Computed values

We ran HSE06+D4 on AlGa3Sb3As [Cm] and found that its computed VBM–CBM gap is 0.49 eV.
When a two-dimensional structure of In<sub>3</sub>GaTe<sub>4</sub> (strained -3% along both in-plane axes) is calculated with HSE06, the computed VBM–CBM gap is 2.11 eV.
We ran PBE on NaLiNb<sub>2</sub>O<sub>6</sub> [R3, No. 146] and found that its computed VBM–CBM gap is 4.02 eV.
Measurements on Mo0.5W0.5Se2 (monolayer, P63/mmc) find an optical gap of 1.57 eV (monolayer, 300 K, photoluminescence). When WMoSe<sub>4</sub> [P-3m1, No. 164] (+1.5% equibiaxial strain in (0001)) is calculated with optB88-vdW, the computed VBM–CBM gap is 0.80 eV.
When PdNiSi<sub>2</sub> [Pmc2<sub>1</sub>, No. 26] is calculated with SCAN, the computed VBM–CBM gap is 0.00 eV.
We ran revPBE+D3(BJ) on MgH<sub>4</sub>ZnO<sub>4</sub> [P2/m, No. 10] (-1.2% equibiaxial strain in (100)) and found that its computed VBM–CBM gap is 3.39 eV.
We ran r2SCAN on InSn<sub>3</sub> [Fm-3m, No. 225] and found that its computed VBM–CBM gap is 0.00 eV.
We ran PBE on LaScS<sub>3</sub> [Pnma, No. 62] (-2.25% equibiaxial strain in (010)) and found that its computed VBM–CBM gap is 1.68 eV.
Experimentally, unstrained CoCl2 (R-3m) has an optical gap of 3.35 eV (single crystal, charge-transfer absorption edge). We ran rev-vdW-DF2 on CdCl2-type CoCl<sub>2</sub> (-2.25% equibiaxial strain in (0001)) and found that its computed VBM–CBM gap is 0.00 eV.
We ran PBE on 3R-CuInO<sub>2</sub> (-0.8% equibiaxial strain in (10-10)) and found that its computed VBM–CBM gap is 0.30 eV.
We ran HSE06@PBE on Mo<sub>4</sub>SSe<sub>7</sub> [P3m1, No. 156] (-1% equibiaxial strain in (0001)) and found that its computed VBM–CBM gap is 1.19 eV.
When Cs<sub>2</sub>SrV<sub>4</sub>O<sub>12</sub> [P4/mmm, No. 123] (at 3 GPa) is calculated with GLLB-SC, the computed VBM–CBM gap is 4.38 eV.
We ran HSE06@PBE on HfSi<sub>2</sub>N<sub>4</sub> [R3m, No. 160] (-3% equibiaxial strain in (11-20)) and found that its computed VBM–CBM gap is 3.33 eV.
When ZrO2 (P42/nmc) is measured, the band gap is 5.8 eV (tetragonal). We ran GW (G0W0@LDA) on t-ZrO<sub>2</sub> and found that its computed VBM–CBM gap is 5.76 eV.
When W<sub>3</sub>VSe<sub>4</sub>Te<sub>4</sub> [P3m1, No. 156] is calculated with PW91, the computed VBM–CBM gap is 0.00 eV.
When Na<sub>2</sub>O<sub>6</sub>IBr [Cm, No. 8] is calculated with HSE06@PBE, the computed VBM–CBM gap is 5.12 eV.